Q: What does DFT-PBE give for B substituting for Ge (site 1 of 2) in SnZrGe2Si2N8 (Pm) (1 in 6) (remark: doubtful: the moment doesn't fit the electron count, so bands are partly filled on this k-mesh)?
A: The calculated largest energy gap near the Fermi level is 1.601 eV and the calculated electronic gap between occupied and empty levels is 0.000 eV.

As measured, undoped InGaZnO4 (R-3m) has a band gap of 3.5 eV (single crystal).
Task: estimate the DFT-PBE result for a Cd-on-Ga substitution (Cd$_{Ga}$) in InGaZnO$_4$ (R3m) (1 out of 4).
Answer: calculated largest energy gap near the Fermi level 1.054 eV and calculated electronic gap between occupied and empty levels 0.000 eV

Q: What does r²SCAN+rVV10 give for a neutral Sn vacancy (V$_{Sn}$) (site 1 of 2) in a sheet of Sn$_3$PbO$_4$ (calculated in a cell of 32 atoms)?
A: The calculated largest energy gap near the Fermi level is 2.308 eV and the calculated electronic gap between occupied and empty levels is 0.588 eV.

Task: estimate the HSEsol result for NaPF6 (R-3).
Answer: calculated largest energy gap near the Fermi level 9.764 eV and calculated electronic gap between occupied and empty levels 9.764 eV

Q: What does DFT-PBE give for Ba$_3$ZrSnO$_7$ (I4mm)?
A: The calculated largest energy gap near the Fermi level is 2.593 eV and the calculated electronic gap between occupied and empty levels is 2.593 eV.

Q: What does hybrid DFT (HSE06) give for a neutral O vacancy (V$_{O}$) in CaSO$_4$ (F-43m) (calculated in a cell of 24 atoms)?
A: The calculated largest energy gap near the Fermi level is 5.503 eV and the calculated electronic gap between occupied and empty levels is 5.503 eV.

Q: What does DFT-PBE give for a neutral S vacancy (V$_{S}$) (site 1 of 3) in a sheet of Sn$_2$PtS$_3$Se$_3$ (calculated in a cell of 27 atoms)?
A: The calculated largest energy gap near the Fermi level is 0.266 eV and the calculated electronic gap between occupied and empty levels is 0.266 eV.

Task: estimate the HSEsol result for a Pt-on-Ni substitution (Pt$_{Ni}$) in half-Heusler TiNiSi (1 out of 8).
Answer: calculated largest energy gap near the Fermi level 0.845 eV and calculated electronic gap between occupied and empty levels 0.845 eV

In the lab, GaTe0.5Se0.5 (alloy, monoclinic, C2/m) shows a band gap of 1.8 eV (nanostructure, photoluminescence).
Q: What does r²SCAN+D3(BJ) give for an I-on-Te substitution (I$_{Te}$) (site 2 of 3) in Ga$_2$TeSe (Cm) (1 out of 9)?
A: The calculated largest energy gap near the Fermi level is 1.144 eV and the calculated electronic gap between occupied and empty levels is 0.000 eV.

Task: estimate the HSEsol result for a Sb-on-S substitution (Sb$_{S}$) (site 1 of 2) in a sheet of Ge$_2$SSe (25% Sb doping).
Answer: calculated largest energy gap near the Fermi level 0.903 eV and calculated electronic gap between occupied and empty levels 0.000 eV

Task: estimate the DFT-PBE result for an Au-on-Mg substitution (Au$_{Mg}$) (site 3 of 3) in Mg$_7$ZnO$_8$ (Cmmm) (14.3% Au doping).
Answer: calculated largest energy gap near the Fermi level 0.204 eV and calculated electronic gap between occupied and empty levels 0.000 eV

Task: estimate the DFT-PBEsol result for Ge$_2$STe (Cm).
Answer: calculated largest energy gap near the Fermi level 0.322 eV and calculated electronic gap between occupied and empty levels 0.322 eV

Experiment gives undoped WS2 (2H, P63/mmc) a band gap of 1.35 eV (single crystal, 300 K, indirect, optical absorption).
Task: estimate the PW91 result for a neutral S vacancy in 2H-WS2 (P63/mmc) (24-atom cell).
Answer: calculated largest energy gap near the Fermi level 0.394 eV and calculated electronic gap between occupied and empty levels 0.394 eV

As measured, undoped ZrO2 (P21/c) has a band gap of 5.5 eV.
Task: estimate the hybrid DFT (HSE06) result for a neutral O vacancy (V$_{O}$) (3-fold site) in baddeleyite (ZrO$_2$) (calculated in a cell of 24 atoms).
Answer: calculated largest energy gap near the Fermi level 3.615 eV and calculated electronic gap between occupied and empty levels 1.429 eV

Task: estimate the DFT-PBEsol result for a Ni-on-B substitution (Ni$_{B}$) in LiBSiO$_4$ (I-4) (1 out of 5).
Answer: calculated largest energy gap near the Fermi level 3.804 eV and calculated electronic gap between occupied and empty levels 0.898 eV

Task: estimate the SCAN result for MnCr$_2$S$_4$ (Fd-3m).
Answer: calculated largest energy gap near the Fermi level 0.676 eV and calculated electronic gap between occupied and empty levels 0.676 eV